First-principles data

Q: What does DFT (PBEsol) give for ZrGeO4 (Cmmm)?
A: The hole eff. mass (directional harmonic avg.) is 1.699 m₀, the G_Hill is 93.35 GPa, the isotropic Young's modulus in the Voigt–Reuss–Hill (VRH) scheme is 243.7 GPa, the ν_VRH is 0.305 and the v_L (polycrystal) is 7.731 km/s.

Task: estimate the optB88-vdW result for CaBGeP (P4/nmm) (remark: doubtful).
Answer: average DOS within approximately ±0.2 eV of the Fermi level 0.265 states/eV per atom

Q: What does DFT-LDA give for Fe3Ge2 (iron germanide) (P-6m2, #187)?
A: The c12 is 151.1 GPa, the c13 is 83.55 GPa, the c33 is 366.4 GPa, the c44 is 71.22 GPa, the ν_VRH is 0.299 and the v_L (polycrystal) is 5.894 km/s.

Q: What does revPBE give for W8CoNiSi2 (P422) (remark: doubtful: it includes the strain energy of another functional's geometry)?
A: The ΔH_f is -0.1 eV atom⁻¹.

Q: What does GFN1-xTB (tight binding) give for SnSi9 (I-4m2)?
A: The c13 is 62.39 GPa, the c33 is 124.3 GPa and the c44 is 47.05 GPa.

Q: What does PET-OMat-S (machine-learned potential) give for HfTi2N3 (C2/m) (C2/m order)?
A: The speed of sound (shear waves, polycrystal) is 4.122 km/s and the Debye temperature (elastic) is 625.5 K.

Q: What does DFT (PBEsol) give for CoNbO4 (cobalt niobium oxide) (Cmmm, #65) (at 10 gigapascals)?
A: The lattice parameter along the a axis is 6.246 Å, the unit-cell edge length b is 6.312 Å, the length of lattice vector c is 2.945 Å, the density is 6.174 g cm⁻³, the mean NN distance is 1.877 Å and the min. Co–1NN distance is 1.850 Å.

In experiments on GeSe2O6 (P21/c), the band gap is 5.27 eV (powder, optical diffuse reflectance).
Task: estimate the r2SCAN meta-GGA result for GeSe2O6 (P21/c, #14).
Answer: calculated band gap 3.7 eV